TM gives TaWV2S8 (Pmm2) (+1.6% biaxial strain in the (010) plane) a net spin moment of 0.17 μB per atom.
HSE06+BSE predicts that HfZrSi2O8 (I-4) has a ground-state direct-exciton binding energy of 0.909 eV, a first bright exciton energy E_X of 5.381 eV and a refractive index n at 589 nm with electron-hole interaction of 2.088.
MACE-MPA-0 (machine-learned potential) predicts that Ag2CdGeTe3Se (Cm) has a bulk modulus of 35 GPa.
PBEsol predicts that Ba2CuNiGe6 (Amm2) (at 8 GPa) has an electronic density of states near the Fermi level (within about 0.2 eV) of 0.302 states/eV per atom.
PBEsol predicts that BaMgBiF (P4/nmm) (+2% biaxial strain in the (001) plane, other dimensions held) has a lowest Γ-point phonon frequency excluding acoustic modes (imaginary reported as negative) of 51.61 cm^-1.
r2SCAN predicts that BaMg2O3 (Immm) (at 8 GPa) (remark: without LO-TO splitting) has a maximum zone-center phonon frequency (no LO-TO splitting) of 594 cm^-1.
rev-vdW-DF2 predicts that Ba3SrPb2S8 (C2) has a mean atomic volume of 30.6 Å3/atom.
DD-r²SCANH gives CaGeTe2 (C2/m) a computed energy gap of 2.14 eV.
HSE06+BSE predicts that YLuTa2O8 (C2) (remark: doubtful) has a ground-state direct-exciton binding energy of 0.851 eV, a first bright exciton energy E_X of 5.456 eV and a refractive index n at 589 nm with electron-hole interaction of 2.172.
PBEsol gives Ti2VBi (P4/mmm) a lowest Γ-point phonon frequency excluding acoustic modes (imaginary reported as negative) of 134.8 cm^-1.
r2SCAN gives ordered AlP0.5Sb0.5 (P3m1) a lattice parameter a of 4.101 angstrom, a cell length c of 6.790 angstrom, a density of 3.470 g/cm^3, an average nearest-neighbor distance of 2.454 angstrom, a min. Sb–1NN distance of 2.593 angstrom and a distance from Sb to its farthest first-shell neighbor of 2.669 angstrom.
HSE06 gives SrCaOTe (P63mc) a computed lowest direct bandgap of 2.280 eV, a harmonic average of the effective mass of holes over crystal directions of 0.671 mₑ, a shear modulus (VRH average) of 18.02 GPa, a polycrystalline Young's modulus (Hill) of 47.25 GPa, a C11 of 57.00 GPa and a C12 of 31.21 GPa.
DD-r²SCANH gives YInSe3 (Cm) a computed energy gap of 1.80 eV.
HSE06 gives BaCuAgO2 (C2/c) a computed energy gap of 3.09 eV.
Experiment gives CuAlO2 (R-3m) an electronic permittivity of 5.1 (single crystal, in the basal plane, fit to refractive-index dispersion from interference fringes). r2SCAN gives delafossite CuAlO2 (R-3m) a one-third of the trace of the high-frequency dielectric tensor of 5.251, an isotropically averaged refractive index n(λ → ∞) of 2.292 and a Δn (n_e − n_o) of -0.358.
In experiments on unstrained C (diamond, Fd-3m), the band gap is 5.4 eV (300 K). HSE06 predicts that cubic diamond (C) (-1% uniaxial strain along [110]) has a computed energy gap of 5.29 eV.
PBEsol gives Ba3SrCa2S6 (Cm) a mean atomic volume of 27.6 Å3/atom.
r2SCAN predicts that Ca2MgTe3 (Cc) (remark: doubtful) has an average electron effective mass of 0.76 mₑ.
HSE06 gives YInSe2 (R3m) a lowest Γ-point phonon frequency excluding acoustic modes (imaginary reported as negative) of 41.02 cm^-1.
r2SCAN gives CaSc3 (P-6m2) (remark: doubtful) an electron-phonon resistivity at 300 K of 104.5 μΩ cm.
vdW-DF-cx predicts that Ca2Nb2O7 (C2/m) has an average electron effective mass of 2.21 mₑ.
Measurements on LiO3 (Imm2) find a volume of 9.78 Å³/atom (diffraction). SevenNet-0 (machine-learned potential) gives LiO3 (Imm2) (remark: doubtful: it relaxed to a cell whose proportions differ from the given one's by over 8%) a mean atomic volume of 10.7 Å3/atom.
PET-OMAD-S (machine-learned potential) gives ordered BaS0.25Se0.75 (P4/mmm) a C44 of 13.83 GPa, a VRH Poisson's ratio of 0.273, a v_L (polycrystal) of 3.711 km/s, a speed of sound (shear waves, polycrystal) of 2.075 km/s and a Debye temperature from elastic wave velocities of 211.3 K.
MACE-MPA-0+D3(BJ) (machine-learned potential) gives CaAl2S4 (R-3m) (remark: without LO-TO splitting) a maximum zone-center phonon frequency (no LO-TO splitting) of 588 cm^-1.
Experimentally, unstrained InAs (F-43m) has a volume of 27.79 Å³/atom (diffraction). vdW-DF3-opt2 gives WZ InAs (+2% uniaxial strain along [11-20]) a mean atomic volume of 29.2 Å3/atom.
Stillinger-Weber (force field) predicts that Cd3HgSTe3 (P3m1) has a mean atomic volume of 31.4 Å3/atom.
SG4 predicts that In2Al2N3As (Cmm2) has a computed energy gap of 0.00 eV.
SevenNet-l3i5 (machine-learned potential) predicts that TaMoRu4Pt2 (I4/mmm) has a C44 of 89.35 GPa, a VRH Poisson's ratio of 0.372, a v_L (polycrystal) of 4.978 km/s, a speed of sound (shear waves, polycrystal) of 2.245 km/s and a Debye temperature from elastic wave velocities of 305.4 K.
PBEsol gives Sr2HfS4 (I4/mmm) a density of 4.556 g/cm^3, an average nearest-neighbor distance of 2.573 angstrom, a lattice parameter a of 4.851 angstrom, a cell length c of 14.93 angstrom and an average distance from the Sr site to its 9 nearest neighbors of 3.278 angstrom.
r²SCAN+SOC predicts that ZrMoCN (P-6) has a ΔE_f of -0.61 eV atom⁻¹.
BEEF-vdW gives NiCN2 (P-6m2) (at 8 GPa) a maximum local spin moment of 1.262 μ_B.
WC predicts that CaSrSeTe (R3m) has a lowest Γ-point phonon frequency excluding acoustic modes (imaginary reported as negative) of 100.6 cm^-1.